Computed values

rhombohedral Cl2 Zn1 in No. 166, nanosheet, 2-layer by rev-vdW-DF2 → cleaving energy 0.22 J/m²
cubic Pd1 Sn1 Zr1(110) in No. 216, film 11.2 angstroms in thickness by DFT (PBEsol) → work function φ 4.16 eV
orthorhombic Ag1 Bi1 Cl2 S1 in No. 63 by DFT-LDA (remark: doubtful: it includes the strain energy of another functional's geometry) → formation energy per atom -0.75 eV per atom
high-temperature clinoenstatite (MgSiO3) in C2/c, (001) surface, 9.8 Å film by DFT (PBEsol) → EA 3.18 eV
rhombohedral Sb2 Se1 Te2 in No. 160 by PET-OMat-S+D3(BJ) (machine-learned potential) → atomic volume 30.0 A^3/atom; vs expt.: Sb2 Se1 Te2 (R-3m): volume = 30.32 Å³/atom (302 K, diffraction)
rhombohedral ordered Ga₀.₈Al₀.₂P(112̄0) in No. 160, film 7.7 angstroms in thickness by DFT (PBEsol) → valence band maximum below the vacuum level 5.44 eV
rhombohedral BaTiO₃ in No. 160, Fe_{Ti} center, -3% biaxial strain in the (0001) plane, 1/7 doping by DFT (PBEsol) → lattice parameter a 5.488 angstrom, length of lattice vector c 6.921 angstrom, average nearest-neighbor distance at the 6-coordinate dopant site 1.910 angstrom, ΔV/V (per-atom volumes) -1.214 %
MnP-type NiSi(001), film 11.2 angstroms in thickness by DFT (PBEsol) (remark: doubtful: it includes the strain energy of another functional's geometry) → surface energy per unit area 2.18 J/m²
hexagonal Sn2 W1(0001) in No. 180, film 12.5 angstroms in thickness by PET-OMAD-S (machine-learned potential) → surface energy per unit area 0.81 J/m²
β-SbO2 in C2/c, (100) surface, 8.7 Å film by DFT-LDA → work function φ 7.22 eV
hexagonal Ga1 Se1 Te1 Tl1 in No. 187, Cd_{Ga} center, substituted fraction x = 1/8 by PBE+D3(BJ) (remark: doubtful) → total spin moment per cell 0.307 Bohr magnetons, maximum site-projected spin moment 0.013 Bohr magnetons
rhombohedral ordered Mg₀.₇₅Zn₀.₂₅O in No. 166 by DFT (PBEsol) → atomic volume 9.4 A^3/atom
tetragonal N1 Zr2 in No. 136, P_{N} center, substituted fraction x = 1/8 by MACE-MPA-0 (machine-learned potential) → substitution energy 1.84 eV
CuSe2 in Pa-3 by DFT-LDA → electronic density of states near the Fermi level (within about 0.4 eV) 0.562 states/eV per atom
Sb4Se3Te3 in C2/m by HSE03 → computed direct gap Eg,dir 0.413 eV
orthorhombic ordered W₀.₂₅Mo₀.₇₅(010) in No. 71, film 8.9 angstroms in thickness by DFT (PBEsol) → mean nearest-neighbor separation 2.646 angstrom, geometric slab thickness excluding atomic radii 6.509 angstrom, shortest interatomic distance d_min 2.642 angstrom
C14 TaCo2 in P63/mmc, Fe substituting for Co (site 2 of 2), 12.5% Fe by DFT (PBEsol) → lattice parameter a 4.705 angstrom, length of lattice vector c 7.642 angstrom, average nearest-neighbor distance at the 6-coordinate dopant site 2.344 angstrom, ΔV/V (per-atom volumes) 0.253 %
monoclinic Al5 Ni3 in No. 12 by MACE-MPA-0 (machine-learned potential) → compression modulus 131 GPa
WSSe in R3m, sheet, 2 layers by HSE06@PBE (remark: doubtful) → EA 4.26 eV
hexagonal Mo1 N2 Nb1 in No. 187 by PET-MAD-S 1.6 (machine-learned potential) → compression modulus 265 GPa
tetragonal ordered Ba₀.₅Sr₁.₅ZrSnO₆ in No. 107 by r2SCAN meta-GGA → formation energy per atom -3.01 eV per atom
monoclinic Ge1 Hf3 N8 Si2 in No. 6 by DFT (PBE) → atomic volume 14.2 A^3/atom
A15 Ti₃Ir in No. 223 by rev-vdW-DF2 (remark: doubtful: the average over energy may be far from the value at the Fermi level itself, and can even change the other way) → electronic density of states near the Fermi level (within about 0.4 eV) 1.316 states/eV per atom
tetragonal Cl1 Cs1 I2 Pb1 in No. 123 by DFT (PBE) → atomic volume 47.3 A^3/atom